[HSE06@PBE] Mg2Cd2P2BrCl (C2): theoretical E_g^dir = 2.700 eV
[PBE] ordered Si1.5Ge1.5N4 (#6), +4.5% [100]/[010] shear strain: theoretical E_g = 3.05 eV
[AM05] MnZrO3 (#148) (remark: doubtful): harmonic mean of the directional hole effective masses = 3.463 mₑ
[PET-OMAD-S+D3(BJ) (machine-learned potential)] ordered In0.4Al0.6P (#44): lowest zone-center optical phonon frequency (negative if imaginary) = 55.15 cm-1
[LAK] HfTi2Nb2N5 (#160): DOS near E_F (about ±0.2 eV) = 0.367 states/eV per atom
[PBEsol] AgCuAl (#156): bulk modulus B = 121 GPa
[MACE-MPA-0 (machine-learned potential)] PtSb (P63/mmc), on the lattice of PtBi: bulk modulus B = 76 GPa
[GW (G₀W₀@PBE)] K3ClI2 (P-3m1), +2.4% biaxial strain in the (11-20) plane: theoretical E_g = 5.88 eV
[LDA] CdSnO2 (#129), at 1.5 GPa: electron band mass = 0.46 mₑ
[r2SCAN] Au3Ag (Pm-3m), on the lattice of Au3Zn: theoretical E_g = 0.00 eV
[PBE] vacancy-ordered double perovskite Cs2TiCl6: volume = 33.0 Å³ per atom; vs measured: volume = 29.64 Å³/atom (diffraction)
[B3PW91] half-Heusler LiZnAs: theoretical E_g^dir = 1.556 eV; vs measured: band gap = 1.5 eV (direct)
[PBE+D3(BJ)] cinnabar-type HgSe (P3221), +1% biaxial strain in the (0001) plane, other dimensions held: average nearest-neighbor distance ⟨d_NN⟩ = 2.561 Å, smallest first-neighbour distance of selenium = 2.561 Å, first-shell Se bond distance (max.) = 2.561 Å
[PBE] Y2GeSiO7 (#8), +1.5% axial strain in the [001] direction: theoretical E_g^dir = 4.397 eV
[SevenNet-l3i5 (machine-learned potential)] RhRu2Al3 (#164): volume = 13.5 Å³ per atom
[PBE] Sn4GeS3Te2 (R3m), -0.5% biaxial strain in the (0001) plane: energy relative to the unstrained structure = 0.315 meV atom⁻¹, half-trace of the in-plane stress tensor (compression negative) = -0.353 GPa
[PBEsol] PbFe2ZrO6 (R3): largest single-site spin moment (m_max) = 3.704 μ_B
[PBEsol] Sn2BiPCl2, 2D sheet: enthalpy of formation = -0.29 eV atom⁻¹
[r2SCAN] In8SeSTe6 (#35), +3% axial strain in the [010] direction: theoretical E_g^dir = 0.268 eV
[PBEsol] face-centered cubic Ru: bulk modulus B = 342 GPa; vs measured: Ru (P63/mmc): bulk modulus = 320.8 GPa (298 K, isothermal)
[r2SCAN] CsAlSTe (Pmm2): volume = 35.7 Å³ per atom
[PBEsol] Hf3V3Al6C10 (#164), -2.25% biaxial strain in (0001), no Poisson relaxation: DOS near E_F (about ±0.4 eV) = 0.223 states/eV per atom, energy relative to the unstrained structure = 21.57 meV atom⁻¹, half-trace of the in-plane stress tensor (compression negative) = -14.58 GPa
[PBE] FeNi2TeO6 (#146): volumetric mass density = 6.047 g cm⁻³, average nearest-neighbor distance ⟨d_NN⟩ = 2.011 Å, unit-cell parameter a = 5.162 Å, c-axis lattice parameter = 14.16 Å, ⟨d⟩ from the Fe site to its 6 NNs = 2.090 Å
[PET-OMat-S+D3(BJ) (machine-learned potential)] MgHg2Zn3Se6 (#157): arithmetic mean of the Voigt and Reuss shear moduli = 19.04 GPa, VRH-averaged elastic modulus E = 51.07 GPa, elastic constant C11 = 76.29 GPa, elastic constant C12 = 41.92 GPa, elastic constant C13 = 36.56 GPa, elastic constant C33 = 102.9 GPa
[GW (G₀W₀@LDA)] Sr3O2Se (P-3m1): theoretical E_g = 2.86 eV
[PET-MAD-S 1.6 (machine-learned potential)] HfTiNb2N4 (#10): arithmetic mean of the Voigt and Reuss shear moduli = 117.2 GPa, VRH-averaged elastic modulus E = 303.6 GPa, Poisson's ratio (Hill) = 0.295, polycrystalline longitudinal sound velocity = 6.662 km s⁻¹, speed of sound (shear waves, polycrystal) = 3.592 km s⁻¹, Debye characteristic temperature from elastic data = 541.8 K
[AM05] K2SnO2 (#71): theoretical E_g = 0.00 eV
[AM05] BeCo2O3 (#44): magnetic moment per atom = 0.00 μ_B/atom
[r2SCAN] rutile FeF2 (P42/mnm) (remark: not the ground state): largest single-site spin moment (m_max) = 3.629 μ_B; vs measured: ordered moment = 4.05 μB (for Fe, at a low temperature)
[PBEsol] InGaAsSb (R3m), on the lattice of InGaPSb: DOS near E_F (about ±0.2 eV) = 0.109 states/eV per atom
[rev-vdW-DF2] PbSnSSe (Amm2), +1.6% uniaxial strain along [100] (remark: doubtful): electron band mass = 0.13 mₑ
[PBEsol] GeSi2C2Sn (#44), biaxially strained by +0.75% in the (010) plane: volume = 14.9 Å³ per atom